DFT results

Compound & Space group & Case & Theory & Remark & Atomic volume [Å3/atom] & expt. \\
\hline
AgCuAl & C2/m, No. 12 & - & EAM (force field) & doubtful: it relaxed to a cell whose proportions differ from the given one's by over 8% & 15.4 & - \\
ordered InGa0.5Al0.5O3 & P-6m2, No. 187 & uniaxial strain ∥ [0001]: -1.6% & MACE-MPA-0+D3(BJ) (machine-learned potential) & - & 11.4 & - \\
TiNb3Co4 & P4/mmm, No. 123 & biaxially strained by -2% in the (001) plane & MACE-MPA-0 (machine-learned potential) & doubtful: it relaxed to a cell whose proportions differ from the given one's by over 8% & 14.0 & - \\
Pd2Au2In3Sn & Amm2 & -1.2% uniaxial strain along [001] & MACE-MPA-0 (machine-learned potential) & - & 20.5 & - \\
AuAlS2 & P4/mmm, No. 123 & - & rev-vdW-DF2 & - & 17.5 & - \\
Fe7Ni & C2/m, No. 12 & uniaxial strain ∥ [100]: +0.8% & EAM (force field) & - & 11.5 & - \\
Si2GeO6 & C2, No. 5 & uniaxial strain ∥ [010]: +1% & rigid-ion Morse (force field) & - & 13.9 & - \\
CdPtH6 & R-3, No. 148 & P = 1.5 GPa & PET-OMAD-S (machine-learned potential) & - & 8.7 & - \\
SrGaSn & P63/mmc, No. 194 & - & GGA-PBEsol & - & 27.4 & volume 27.91 Å³/atom (diffraction) \\
Sc2H3P3O9 & P63/m & -1.5% biaxial strain in the (0001) plane & CHGNet 0.3.0+D3(BJ) (machine-learned potential) & - & 12.9 & unstrained Sc2H3P3O9 (P63/m): volume 13.52 Å³/atom (293 K, diffraction) \\
ordered Cd0.5Zn0.5O & P4/nmm, No. 129 & - & MACE-MPA-0 (machine-learned potential) & - & 16.4 & - \\
ordered Rb0.5K1.5VF6 & P-4m2, No. 115 & - & PBE+U & - & 17.3 & - \\
TaSnPtS6 & P3m1, No. 156 & P = 3 GPa & LDA & - & 18.0 & - \\
PtCoSi2 & Pmn21, No. 31 & - & PET-OMat-S (machine-learned potential) & - & 13.6 & - \\
wurtzite carborundum & - & biaxially strained by -1% in the (0001) plane & r²SCAN & - & 10.2 & unstrained SiC (P63mc): volume 10.34 Å³/atom (diffraction) \\
Ba2LaVO6 & I4/m, No. 87 & - & GGA-PBEsol & - & 14.9 & - \\
Al2AsNO8 & P222, No. 16 & - & SevenNet-0+D3(BJ) (machine-learned potential) & - & 14.5 & - \\
Nb4AlTe8 & F-43m & +1.5% biaxial strain in the (111) plane & PET-OMAD-S (machine-learned potential) & - & 26.6 & - \\
In2BSb3 & Imm2, No. 44 & uniaxial strain ∥ [001]: -1.2% & PET-MAD-S 1.6 (machine-learned potential) & - & 28.2 & - \\
In4Al2N3As3 & Pmm2 & - & GGA-PBEsol & - & 19.1 & - \\
TaTiN2 & P4/mmm & - & LDA & - & 9.7 & - \\
FeCoPtNi & Pmmm, No. 47 & uniaxial strain ∥ [010]: +1% & LDA & - & 11.6 & - \\
MgMnO3 ilmenite & - & - & GGA-PBE & not the ground state & 9.9 & - \\
gallium(III) antimonide & - & biaxially strained by -4.5% in the (111) plane & CHGNet 0.3.0+D3(BJ) (machine-learned potential) & - & 27.5 & - \\